Computed values

Ga2HgO4 [Fd-3m], compare: mixture by PBEsol => volume V from the PBE functional revised for solids (PBEsol) 11.75 Å3/atom, energy of formation ΔEf (GGA-PBEsol) -1.460 eV atom⁻¹
B5Sc3Si [R32], compare: mixture by PBEsol => volume V from the PBE functional revised for solids (PBEsol) 10.83 Å3/atom, energy of formation ΔEf (GGA-PBEsol) -0.816 eV atom⁻¹
Ga3O4 [C2/m], compare: mixture by PBEsol => volume V from the PBE functional revised for solids (PBEsol) 13.02 Å3/atom, energy of formation ΔEf (GGA-PBEsol) -1.829 eV atom⁻¹
Ag4Sb2Sr [R-3m], compare: mixture by PBEsol => volume V from the PBE functional revised for solids (PBEsol) 22.44 Å3/atom, energy of formation ΔEf (GGA-PBEsol) -0.317 eV atom⁻¹; vs expt.: volume = 23.19 Å³/atom (295 K, diffraction)
HfMo3O8 [P63mc], compare: mixture by PBEsol => volume V from the PBE functional revised for solids (PBEsol) 11.92 Å3/atom, energy of formation ΔEf (GGA-PBEsol) -2.303 eV atom⁻¹
rock-salt zirconium nitride, compare: structure by PBEsol => volume V from the PBE functional revised for solids (PBEsol) 11.79 Å3/atom, energy of formation ΔEf (GGA-PBEsol) -1.933 eV atom⁻¹; vs expt.: volume = 11.99 Å³/atom (diffraction), formation enthalpy = -365.5 kJ/mol (B1)
ordered NiIn0.5Ga0.5 [Pmm2], compare: mixture by PBEsol => volume V from the PBE functional revised for solids (PBEsol) 15.36 Å3/atom, energy of formation ΔEf (GGA-PBEsol) -0.278 eV atom⁻¹
hafnium monoxide [P-62m], compare: mixture by PBEsol => volume V from the PBE functional revised for solids (PBEsol) 12.25 Å3/atom, energy of formation ΔEf (GGA-PBEsol) -2.668 eV atom⁻¹
Ta3Al2 [Cmmm], compare: mixture by PBEsol => volume V from the PBE functional revised for solids (PBEsol) 16.67 Å3/atom, energy of formation ΔEf (GGA-PBEsol) -0.224 eV atom⁻¹
ordered Mg2W1.5Mo1.5O8 [P3m1], compare: mixture by PBEsol => volume V from the PBE functional revised for solids (PBEsol) 10.96 Å3/atom, energy of formation ΔEf (GGA-PBEsol) -2.300 eV atom⁻¹
L11 CoPt [R-3m], compare: mixture by PBEsol => volume V from the PBE functional revised for solids (PBEsol) 13.07 Å3/atom, energy of formation ΔEf (GGA-PBEsol) -0.013 eV atom⁻¹, largest magnetic moment on any atom in GGA-PBEsol 1.89 Bohr magnetons; vs expt.: CoPt (P4/mmm): volume = 13.34 Å³/atom (diffraction), formation enthalpy = -25 kJ/mol (thermochemical compilation)
F6Li3U [Cmcm], compare: mixture by PBEsol => volume V from the PBE functional revised for solids (PBEsol) 10.47 Å3/atom, energy of formation ΔEf (GGA-PBEsol) -3.039 eV atom⁻¹, largest magnetic moment on any atom in GGA-PBEsol 2.50 Bohr magnetons